Computed values

According to SevenNet-0 (machine-learned potential), Al3Ga3In2N8 (Cm, #8) (+0.5% axial strain in the [001] direction) has a volume of 12.4 Å³/atom.
At the PET-OMAD-S+D3(BJ) (machine-learned potential) level, rutile SnO2 (P42/mnm, #136) shows an elastic constant C11 of 168.9 GPa, an elastic constant C12 of 226.5 GPa, an elastic constant C13 of 143.7 GPa, an elastic constant C33 of 399.1 GPa and an elastic constant C44 of 89.45 GPa. Experiment gives it a C11 of 261.7 GPa (single crystal), a C12 of 177.2 GPa (cassiterite (rutile structure), 298 K), a C13 of 155.5 GPa (single crystal), a C33 of 449.6 GPa (single crystal) and a C44 of 103 GPa (single crystal, ultrasonic pulse superposition).
According to GGA-PBE, L12 FeNi3 has a density of states within about 0.2 eV of the Fermi level of 0.727 states/eV per atom, a mean Fermi velocity of 3.349 10⁵ m/s, a spin polarisation near the Fermi level of -59.64 %, a largest spin moment on one atom of 2.939 μB and an energy relative to the R-3m structure of -81.45 meV/atom. Experimentally, it has an ordered moment of 2.97 μB (for Fe, neutron diffraction).
According to DFT-LDA, W3MoS2Se6 (Pm) has a calculated band gap of 0.76 eV.
At the Stillinger-Weber (force field) level, ordered Cd0.5Hg0.5Te (P3m1, #156) (+2.4% axial strain in the [1-100] direction) shows an energy relative to the unstrained cell of 2.845 meV/atom and a uniaxial stress, positive in tension of 1.133 GPa.
At the r²SCAN level, SrCl2 (Pnnm, #58) shows a lowest optical phonon at the zone centre (negative if imaginary) of 43.07 cm⁻¹.
According to GGA-PBEsol, RuSi2 (Fm-3m, #225) (cell parameters taken from NiSi2) has a density of states within about 0.2 eV of the Fermi level of 0.618 states/eV per atom, a mean Fermi velocity of 6.284 10⁵ m/s, an elastic constant C11 of 292.6 GPa, an elastic constant C12 of 324.9 GPa and an elastic constant C44 of -31.21 GPa.
According to GGA-PBEsol, Sn4CuFe6 (R-3m, #166) has a lattice constant a of 5.298 Å, a lattice constant c of 20.28 Å, a density of 8.825 g/cm³, a mean distance to the nearest neighbour of 2.511 Å, a shortest distance from Fe to its first shell of neighbours of 2.461 Å and a longest distance from Fe to its first shell of neighbours of 2.837 Å.